Calculated properties

Within r2SCAN, Al4As3Sb (Pmm2, #25) (+0.5% isotropic strain within the (001) plane) is found to have a mean atomic volume of 24.5 Å^3/atom.
the rubidium sodium magnesium arsenide RbNaMg2As2 (P4mm, #99) was studied in PBEsol, where its mean atomic volume equals 26.3 Å^3/atom.
Within r2SCAN, Sc2TeSe (P-6m2, #187) (under uniaxial strain of +1.5% in the [0001] direction) is found to have a mean atomic volume of 23.1 Å^3/atom.
C49-titanium disilicide was studied in HSE12s+SOC, where its mean atomic volume equals 13.9 Å^3/atom. Experiment gives TiSi2 (Fddd) a volume of 14.14 Å³/atom (diffraction).